First-principles data

We ran DFT (PBEsol) on Ni<sub>2</sub>SSe [P-6m2, #187] and found that its minimum optical phonon frequency ω<sub>min</sub> at the Γ point (imaginary modes negative) is 98.02 1/cm. We ran r2SCAN meta-GGA on aluminum (Al) [Fm-3m, #225] and found that its theoretical density is 2.836 g/cm³, its mean NN distance is 2.817 Å, its lattice parameter a is 3.983 Å and its Al-site bond length averaged over the 12 nearest neighbours is 2.817 Å. In experiments on Al (Fm-3m), the density is 2.699 g/cm³ (99.996% Al) and a = 4.05 Å. We ran GW (G₀W₀@PBE) on half-Heusler TiPtGe [F-43m] and found that its computed direct band gap is 2.139 eV. We ran TPSS on CSiO<sub>4</sub> [Imm2, #44] and found that its formation energy per atom is -1.75 eV/atom. When RhCo [R-3m, #166] (external pressure of 8 GPa) is calculated with DFT (PBEsol), the atomic volume is 11.9 A^3/atom. We ran DFT (PBE) on Sc4In3N7 [C2/m] (+2% uniaxial strain along [010]) and found that its minimum optical phonon frequency ω<sub>min</sub> at the Γ point (imaginary modes negative) is 130.2 1/cm, its mean high-frequency relative permittivity is 9.643 and its directionally averaged long-wavelength refractive index is 3.105. We ran PET-OMAD-S (machine-learned potential) on HgZnS<sub>2</sub> [P2, #3] (+2.4% axial strain along [001] at fixed cross-section) and found that its strain-induced change in total energy is 3.766 meV atom⁻¹ and its stress along the uniaxial loading direction (positive for tension) is 2.503 GPa. When Si<sub>2</sub>SSe<sub>3</sub> [C2, #5] is calculated with WC (remark: doubtful: it includes the strain energy of another functional's geometry), the formation energy per atom is -0.47 eV/atom. We ran SevenNet-0 (machine-learned potential) on wurtzite gallium nitride (remark: without LO-TO splitting) and found that its highest Γ-point phonon frequency is 633 1/cm. Experimentally, GaN (P63mc) has a highest zone-centre phonon of 692 cm⁻¹ (300 K, inelastic x-ray scattering). When rhombohedral LaAlO3 [R-3c] (+0.75% uniaxial strain along [11-20]) is calculated with DFT (PBE) (remark: doubtful), the hole effective mass (harmonic mean over directions) is 1.579 mₑ. We ran HSE06@PBE on Hf<sub>3</sub>ZrO<sub>8</sub> [Amm2, #38] (under uniaxial strain of +2% in the [001] direction) and found that its computed direct band gap is 6.535 eV. When Ti<sub>3</sub>W<sub>3</sub>C<sub>5</sub> [Cm, #8] is calculated with DFT (PBEsol), the formation energy per atom is -0.59 eV/atom. We ran r2SCAN meta-GGA on TlBiS2 [R-3m] (-3.6% uniaxial strain along [11-20]) and found that its computed direct band gap is 0.766 eV. As measured, unstrained TlBiS2 (R-3m) has a band gap of 0.4 eV. We ran DFT (PBEsol) on ScBN<sub>2</sub> [P3m1, #156] and found that its hole effective mass (harmonic mean over directions) is 0.970 mₑ. We ran PBE+rVV10L on HfMoTiN<sub>3</sub> [Imm2, #44] and found that its density of states N(E) averaged over approximately E<sub>F</sub> ± 0.2 eV is 0.401 states/eV per atom. We ran DFT (PBEsol) on KNiPS4 [P42/mnm] (+3% biaxial strain in the (001) plane, other dimensions held) (remark: doubtful) and found that its hole effective mass (harmonic mean over directions) is 4.444 mₑ.